Computed values

AuGaSeTe(11-20) surface in R3m, #160, 8.6 Å thick layer | PBEsol | EA: 4.29 eV
CsCl-type KCl(110) surface, 16.3 Å thick layer | PBE | EA: 1.31 eV [measured: KCl (Fm-3m): electron affinity = 0.413 eV]
PbGeSSe in Pmn21, (110) surface, 7.6 Å film | LDA | EA: 3.90 eV
aluminum indium antimonide (Al5InSb6) in P31m, #157, (10-10) surface, 19.6 Å thick layer | r2SCAN | EA: 3.87 eV
wurtzite BP in P63mc, (10-10) surface, 13.8 Å film | PBEsol | EA: 4.54 eV
scandium aluminum nitride (Sc2AlN3), (10-10)-oriented slab, t_film ≈ 8 Å, surface ∥ parent {211}_cubic | HSE06 | EA: 2.79 eV
rocksalt BaO(001) surface in Fm-3m, #225, 11.2 Å thick layer | LAK | EA: 0.95 eV [measured: BaO (Fm-3m): electron affinity = 1.3 eV]
BiSb3SeTe5(010) surface in Cm, #8, 8.5 Å thick layer | r2SCAN+D3(BJ) | EA: 4.10 eV
zinc-blende GaN in F-43m, (110) surface, 8.1 Å film | HSE06@PBE | EA: 3.89 eV [measured: GaN (wurtzite, P63mc): electron affinity = 4.1 eV (298 K)]
wurtzite ZnTe in P63mc, (11-20) surface, 8.5 Å film | PBE+D3(BJ) | EA: 2.77 eV [measured: ZnTe (cubic, F-43m): electron affinity = 3.53 eV (298 K)]
α-Ga2O3 in R-3c, (0001) surface, 6.8 Å film | PBE | EA: 4.18 eV [measured: Ga2O3 (C2/m): electron affinity = 4 eV (approximate)]
scandium indium nitride (Sc2InN3) in Immm, #71, (010) surface, 9.1 Å thick layer | PBEsol | EA: 3.00 eV
rock-salt CaSe in Fm-3m, (110) surface, 10.4 Å film | PBE0@PBE | EA: 1.75 eV [measured: CaSe (Fm-3m): electron affinity = 2.32 eV (temperature dependence of conductivity and thermionic emission)]
chalcopyrite CuAlS2(110) surface in I-42d, #122, 9.4 Å thick layer | SCAN | EA: 3.99 eV
TiO2-II in Pbcn, (001) surface, 9.8 Å film | HSE06 | EA: 3.95 eV [measured: TiO2 (rutile, P42/mnm): electron affinity = 4 eV (single crystal, vacuum-reduced n-type, derived using Au work function 4.9 eV, Au Schottky barrier height)]
Hf2CoCuGe2 in R3m, (11-20) surface, 4.1 Å film | r2SCAN | EA: 3.84 eV